Calculated properties

InAl3N3As [P3m1]
functional: BEEF-vdW
formation energy: -0.49 eV/atom

As2H2K3RbZn2 [Pm], under uniaxial strain of -3.6% in the [001] direction
functional: SevenNet-l3i5+D3(BJ) (machine-learned potential)
volume: 24.8 Å³/atom

Ga [R-3m], at 3 GPa
functional: PBEsol
remark: without LO-TO splitting
highest zone-center phonon: 302 cm-1
observed: Ga (Cmce) at ambient pressure: highest zone-centre phonon = 246 cm⁻¹ (Raman scattering)

BrCaO [C2/m]
functional: rVV10
hole mass (harmonic mean over directions): 1.083 m_e

intermetallic V3Zn6Al2Ga [C2/m], (001)-plane biaxial strain: -2.25%, cell clamped out of plane
functional: HSE06
computed band gap: 0.00 eV

HgMg2S3 (mercury magnesium sulfide) [Cm]
functional: GAM
volume: 24.5 Å³/atom

Cd3SnTe4 (cadmium tin telluride) [I-42m]
functional: LDA
volume: 36.1 Å³/atom

HfZr2C3 (hafnium zirconium carbide) [P3m1], biaxially strained by +1.6% in the (0001) plane
functional: HSE06
computed band gap: 0.90 eV

ordered SrBr1.75Cl0.25 [Pm]
functional: WC
remark: doubtful: it includes the strain energy of another functional's geometry
formation energy: -2.31 eV/atom

BeCd3Se4 [R3m]
functional: SOGGA
computed smallest direct gap: 0.741 eV

TiB [Cmcm]
functional: PET-OMAD-S (machine-learned potential)
volume: 10.4 Å³/atom
observed: TiB (Pnma): volume = 10.67 Å³/atom (diffraction)

AlNaSe4Si [I-4]
functional: HSE12
bulk modulus: 25 GPa

Ba2Zn4Bi3P (barium zinc bismuth phosphide) [C222], biaxially strained by +1.5% in the (001) plane
functional: r2SCAN
remark: without LO-TO splitting
highest zone-center phonon: 188 cm-1

Au4Cs2KRbSe4 [Imm2], under uniaxial strain of +2% in the [100] direction
functional: MACE-MPA-0 (machine-learned potential)
remark: doubtful: it relaxed to a cell whose proportions differ from the given one's by over 8%
volume: 38.4 Å³/atom

ordered BaGa1.5Al0.5 [Cm]
functional: PBEsol
density: 5.362 g/cm³
mean distance to the nearest neighbour: 2.853 Å
lattice constant a: 11.36 Å
lattice constant b: 4.408 Å
lattice constant c: 7.858 Å
β of the conventional cell: 126.4 °

AlScIn2N4 [P2/m]
functional: PET-OMAD-S (machine-learned potential)
shear modulus (Hill average): 107.8 GPa
Young's modulus (Hill average): 274.6 GPa
Poisson's ratio (Hill average): 0.274
longitudinal speed of sound in a polycrystal: 7.217 km/s
transverse speed of sound in a polycrystal: 4.029 km/s
elastic Debye temperature: 597.3 K